As measured, AlN (P63mc) has a volume of 10.43 Å³/atom (diffraction). At the MACE-MPA-0+D3(BJ) (machine-learned potential) level, AlN shows an average volume per atom of 10.4 Å3/atom.

According to DFT-LDA, δ-Ni2Al3 has an average volume per atom of 13.1 Å3/atom.

In experiments on ZnTe (F-43m), the volume is 28.22 Å³/atom (diffraction). According to PET-OMAD-S (machine-learned potential), ZnTe has an average volume per atom of 28.0 Å3/atom.

In experiments on Sb (R-3m) at ambient pressure, the volume is 30.21 Å³/atom (299 K, diffraction). According to DFT (PBE), rhombohedral Sb (space group R-3m) (at 1 GPa) has an average volume per atom of 30.9 Å3/atom.

At the PET-MAD-S 1.6+D3(BJ) (machine-learned potential) level, ordered In0.5Ga0.5N (space group P3m1, no. 156) (-1% equibiaxial strain in (0001)) shows an average volume per atom of 13.1 Å3/atom.

According to PET-MAD-S 1.6 (machine-learned potential), In3W (space group Fm-3m, no. 225) has an average volume per atom of 20.7 Å3/atom.

As measured, unstrained KZnSb (P63/mmc) has a volume of 31.24 Å³/atom (diffraction). At the DFT (PBEsol) level, KZnSb (space group P-6m2, no. 187) (+4.5% equibiaxial strain in (0001)) shows an average volume per atom of 33.3 Å3/atom.

At the DFT (r2SCAN) level, RhCuAl2 (space group Fm-3m) shows an average volume per atom of 13.2 Å3/atom.

At the rev-vdW-DF2 level, inverse perovskite LiBaF3 (under an applied pressure of 2 GPa) shows an average volume per atom of 12.5 Å3/atom.

According to DFT (PBE), Hf2Si (space group I4/mcm, no. 140) has an average volume per atom of 18.7 Å3/atom.

When LiI (Fm-3m) is measured, the volume is 27.00 Å³/atom (diffraction). According to DFT (r2SCAN), LiI (space group Fm-3m) has an average volume per atom of 26.9 Å3/atom.

Measurements on SiO2 (P41212) find a volume of 14.11 Å³/atom (10 K, diffraction). According to DFT (PBEsol), low cristobalite (SiO2) has an average volume per atom of 14.9 Å3/atom.

Measurements on Hf (P63/mmc) at ambient pressure find a volume of 22.35 Å³/atom (diffraction). At the DFT-LDA level, hcp Hf (space group P63/mmc) (at 6 GPa) shows an average volume per atom of 19.9 Å3/atom.

In the lab, unstrained ZnO (P63mc) shows a volume of 11.90 Å³/atom (298 K, diffraction). According to DFT-LDA, ZnO (+3.6% equibiaxial strain in (0001)) has an average volume per atom of 11.8 Å3/atom.

As measured, Zr (Im-3m) has a volume of 23.72 Å³/atom (diffraction). At the DFT (PBE) level, ω-Zr (space group P6/mmm, no. 191) shows an average volume per atom of 23.5 Å3/atom.

According to DFT-LDA, D022 TiAl3 (space group I4/mmm) (+0.8% uniaxial strain along [001]) has an average volume per atom of 15.1 Å3/atom.

At the MACE-MPA-0 (machine-learned potential) level, TiTaNbC3 (space group I4mm, no. 107) shows an average volume per atom of 10.9 Å3/atom.

Experimentally, Rb2SnCl6 (Fm-3m) at ambient pressure has a volume of 28.94 Å³/atom (diffraction). At the DFT (r2SCAN) level, vacancy-ordered double perovskite Rb2SnCl6 (space group Fm-3m, no. 225) (under an applied pressure of 2 GPa) shows an average volume per atom of 26.4 Å3/atom.

According to DFT (PBEsol), Ga3AlP4 (space group P-43m) has an average volume per atom of 20.2 Å3/atom.

Measurements on unstrained InP (F-43m) find a volume of 25.41 Å³/atom (diffraction). According to DFT (PBEsol), InP (+1.5% equibiaxial strain in (111)) has an average volume per atom of 26.0 Å3/atom.

According to DFT (PBEsol), BeTe (space group F-43m, no. 216) (-1.6% equibiaxial strain in (001)) has an average volume per atom of 21.6 Å3/atom.

Experimentally, Rb2Se (Fm-3m) has a volume of 42.97 Å³/atom (diffraction). According to DFT (r2SCAN), antifluorite Rb2Se has an average volume per atom of 43.5 Å3/atom.

At the PET-OMAD-S (machine-learned potential) level, Al6P5N (space group P31m, no. 157) shows an average volume per atom of 18.3 Å3/atom.

In the lab, LiAlSi (F-43m) shows a volume of 17.38 Å³/atom (diffraction). At the DFT (r2SCAN) level, half-Heusler LiAlSi shows an average volume per atom of 17.3 Å3/atom.